Experiment gives CeO2 (Fm-3m) a shear modulus of 82.7 GPa (cubic fluorite, ceramic, ultrasonic shear sound speed and XRD density) and a Young's modulus of 215 GPa (polycrystal, nanoindentation).
Q: What does DFT (r2SCAN) give for ceria (CeO2)?
A: The G is 78 GPa and the modulus of elasticity in tension is 206 GPa.

Measurements on Ba2FeMoO6 (Fm-3m) find an ordered moment of 4.1 μB (for Fe, give or take 0.1, at 10 K, by neutron diffraction, on a powder) and a saturation moment per atom of 0.39 μB (powder, 5 K, SQUID magnetometry at 5 T).
Q: What does r2SCAN+U give for cubic double perovskite Ba2FeMoO6?
A: The maximum magnetic moment on an individual atom is 3.52 Bohr magnetons, the magnetization is 0.00 T and the energy by which FM order is favored over the best competing order is -8 meV per magnetic atom.

Q: What does DFT (r2SCAN) give for Ni5CuGaGe (space group Pmm2)?
A: The G is 57.4 GPa and the modulus of elasticity in tension is 157 GPa.

Task: estimate the DFT (r2SCAN) result for Ga2 K2 Pb1 (space group I4/mmm).
Answer: net spin moment 0.00 Bohr magnetons per atom

In the lab, BiMnO3 (monoclinic distorted perovskite, C2/c) shows a saturation moment per atom of 0.784 μB (magnetization). In the lab, BiMnO3 (monoclinic perovskite, C2) shows an ordered moment of 3.2 μB (for Mn, 20 K, neutron powder diffraction).
Task: estimate the r2SCAN+U result for orthorhombic BiMnO3.
Answer: maximum magnetic moment on an individual atom 3.41 Bohr magnetons, magnetization 0.77 T and energy by which FM order is favored over the best competing order 22 meV per magnetic atom

Q: What does r2SCAN+U give for Ba2 Fe5 O10 (space group P1)?
A: The computed direct band gap is 0.84 eV.

Q: What does DFT (r2SCAN) give for ScZnGa (space group Pnma)?
A: The ρ is 5.76 g cm⁻³, the E_compound − E_competing phases is 37 meV/atom, the E_coh per atom is 3.36 eV per atom and the density of states at the Fermi energy is 0.41 per eV per atom.

Task: estimate the DFT-PBE result for As4 Fe3 Na4 (space group P-42m).
Answer: E_f -0.29 eV per atom